Calculated properties

Crystal & Space group & Case & Method & Remark & Result & expt. \\
\hline
hexagonal yttrium vanadium boride (YVB$_4$) & P6/mmm & - & r2SCAN & - & density of states within about 0.2 eV of the Fermi level 0.205 states/eV per atom; shear modulus (Hill average) 221.8 GPa; Young's modulus (Hill average) 497.1 GPa; elastic constant C11 544.6 GPa; elastic constant C12 37.35 GPa; elastic constant C13 96.05 GPa & - \\
orthorhombic Zn$_3$SSe$_2$ & Immm & - & PBEsol & - & density of states within about 0.2 eV of the Fermi level 0.261 states/eV per atom & - \\
orthorhombic Ga$_2$AlPN$_2$ & Imm2 & - & PBEsol & - & density of states within about 0.2 eV of the Fermi level 0.058 states/eV per atom; shear modulus (Hill average) 72.02 GPa; Young's modulus (Hill average) 184.5 GPa; Poisson's ratio (Hill average) 0.281; Vickers hardness (empirical estimate) 10.88 GPa; longitudinal speed of sound in a polycrystal 7.215 km/s & - \\
hexagonal intermetallic Au$_3$Ag$_3$Sn$_2$ & P$\bar{6}$m2 & - & r2SCAN & - & density of states within about 0.2 eV of the Fermi level 0.257 states/eV per atom & - \\
MgFeF6 & R-3 & - & r²SCAN+rVV10 & doubtful: the average over energy may be far from the value at the Fermi level itself, and can even change the other way & density of states within about 0.2 eV of the Fermi level 0.637 states/eV per atom & - \\
NbSe2 & P63/mmc & - & rev-vdW-DF2 & - & density of states within about 0.2 eV of the Fermi level 0.603 states/eV per atom & - \\
tetragonal hafnium zirconium tungsten germanide (HfZrW$_2$Ge$_2$) & I4mm & fixed HfZrV$_2$Ge$_2$ cell & r²SCAN+SOC & - & density of states within about 0.2 eV of the Fermi level 0.383 states/eV per atom & - \\
rhombohedral intermetallic Sc$_4$Au$_3$In & R$\bar{3}$m & - & LDA & - & density of states within about 0.2 eV of the Fermi level 0.809 states/eV per atom & - \\
tetragonal intermetallic Ta$_3$Nb$_4$ & I4/mmm & -1.6% equibiaxial strain in (001) & AM05 & - & density of states within about 0.2 eV of the Fermi level 1.472 states/eV per atom & - \\
orthorhombic hafnium platinum silicide (Hf$_2$PtSi$_2$) & Immm & - & r²SCAN+rVV10 & - & density of states within about 0.2 eV of the Fermi level 0.450 states/eV per atom & - \\
hexagonal nickel indium germanide (Ni$_3$In$_2$Ge) & P6/mmm & (11$\bar{2}$0) in-plane biaxial strain of -2.4%, no out-of-plane cell relaxation & PBEsol & - & density of states within about 0.2 eV of the Fermi level 0.534 states/eV per atom; energy relative to the unstrained cell 17.66 meV/atom; mean in-plane stress, positive in tension -7.899 GPa & - \\
MgScCu2 & Fm-3m & -2% biaxial strain in the (111) plane & r2SCAN & - & density of states within about 0.2 eV of the Fermi level 0.617 states/eV per atom; mean Fermi velocity 5.345 10⁵ m/s; energy relative to the unstrained cell 7.743 meV/atom; mean in-plane stress, positive in tension -3.920 GPa & - \\
trigonal HfWSSe$_3$ & P3m1 & - & SCAN & - & density of states within about 0.2 eV of the Fermi level 0.211 states/eV per atom & - \\
tetragonal intermetallic Nb$_2$MoNi & P4/mmm & - & AM05 & - & density of states within about 0.2 eV of the Fermi level 0.980 states/eV per atom; mean Fermi velocity 3.166 10⁵ m/s & - \\
orthorhombic intermetallic TaPd$_2$ & Immm & -2.25% equibiaxial strain in (100) & WC & - & density of states within about 0.2 eV of the Fermi level 0.581 states/eV per atom; mean Fermi velocity 4.751 10⁵ m/s & - \\
tetragonal intermetallic VAu$_4$ & I4/m & - & AM05 & not the ground state & density of states within about 0.2 eV of the Fermi level 0.996 states/eV per atom; spin polarisation near the Fermi level 71.57 %; largest spin moment on one atom 1.763 μB & ordered moment 1 μB (for V, pulsed-field magnetization) \\
CdY2Ag & P4/mmm & +2.4% biaxial strain in the (001) plane & PBEsol & - & density of states within about 0.2 eV of the Fermi level 0.939 states/eV per atom; mean Fermi velocity 3.073 10⁵ m/s; mean in-plane stress, positive in tension 2.025 GPa & - \\
tetragonal intermetallic HfMoSn & I4/mmm & fixed HfNbSn cell & HSE06 & - & density of states within about 0.2 eV of the Fermi level 0.494 states/eV per atom & - \\
orthorhombic intermetallic VPd$_3$Au$_2$ & Cmmm & - & r2SCAN & not the ground state & density of states within about 0.2 eV of the Fermi level 0.592 states/eV per atom; spin polarisation near the Fermi level 38.87 %; largest spin moment on one atom 1.981 μB & - \\
L12 TiNi$_3$ & - & - & TM & doubtful: the average over energy may be far from the value at the Fermi level itself, and can even change the other way & density of states within about 0.2 eV of the Fermi level 0.415 states/eV per atom; mean Fermi velocity 2.055 10⁵ m/s & - \\
A15 V$_3$Sn & Pm$\bar{3}$n & under uniaxial strain of -0.5% in the [110] direction & HSE06 & - & density of states within about 0.2 eV of the Fermi level 0.808 states/eV per atom; energy relative to the unstrained cell -0.034 meV/atom; uniaxial stress, positive in tension 0.034 GPa & - \\
rhombohedral tantalum selenide (TaSe$_2$) & R$\bar{3}$m & under uniaxial strain of -2.25% in the [11$\bar{2}$0] direction & N12 & - & density of states within about 0.2 eV of the Fermi level 0.541 states/eV per atom; mean Fermi velocity 5.040 10⁵ m/s & - \\
orthorhombic Si$_5$C$_3$ & Amm2 & 12 GPa & r2SCAN & - & density of states within about 0.2 eV of the Fermi level 0.251 states/eV per atom & - \\
hexagonal intermetallic HgCu & P$\bar{6}$m2 & - & PBEsol & - & density of states within about 0.2 eV of the Fermi level 0.308 states/eV per atom; shear modulus (Hill average) 27.04 GPa; Young's modulus (Hill average) 74.62 GPa; elastic constant C11 113.6 GPa; elastic constant C12 83.93 GPa; elastic constant C13 102.4 GPa & - \\
tetragonal titanium vanadium silicide (TiV$_2$Si$_2$) & P4/mbm & - & LDA & - & density of states within about 0.2 eV of the Fermi level 0.369 states/eV per atom & - \\
triclinic intermetallic WMo$_2$ & P$\bar{1}$ & +3% equibiaxial strain in (010) & r²SCAN+SOC & - & density of states within about 0.2 eV of the Fermi level 0.529 states/eV per atom; energy relative to the unstrained cell 40.90 meV/atom; mean in-plane stress, positive in tension 13.23 GPa & - \\
orthorhombic intermetallic VWCu$_2$ & Cmmm & - & rMS-RPBEl & - & density of states within about 0.2 eV of the Fermi level 1.063 states/eV per atom; mean Fermi velocity 3.166 10⁵ m/s & - \\
tetragonal intermetallic Mn$_2$PtPd & P4/mmm & - & PBEsol & not the ground state & density of states within about 0.2 eV of the Fermi level 0.497 states/eV per atom; mean Fermi velocity 5.271 10⁵ m/s; spin polarisation near the Fermi level -24.39 %; shear modulus (Hill average) 64.28 GPa; Young's modulus (Hill average) 170.8 GPa; elastic constant C11 234.7 GPa & - \\
orthorhombic intermetallic BaAgZn$_2$Ga & Imm2 & 2 GPa & HISS+SOC & - & density of states within about 0.2 eV of the Fermi level 0.328 states/eV per atom & - \\
trigonal intermetallic CoAu$_2$AgIn & P3m1 & - & LDA & - & density of states within about 0.2 eV of the Fermi level 0.992 states/eV per atom; spin polarisation near the Fermi level -56.42 %; largest spin moment on one atom 1.331 μB & - \\
ScNiCuAl & F-43m & - & mBEEF & - & density of states within about 0.2 eV of the Fermi level 0.553 states/eV per atom; mean Fermi velocity 4.995 10⁵ m/s & - \\
orthorhombic LaYRu$_2$Co$_2$B$_4$ & C222 & under uniaxial strain of +0.75% in the [100] direction & r2SCAN & - & density of states within about 0.2 eV of the Fermi level 0.242 states/eV per atom; energy relative to the unstrained cell 0.711 meV/atom; uniaxial stress, positive in tension 2.263 GPa & - \\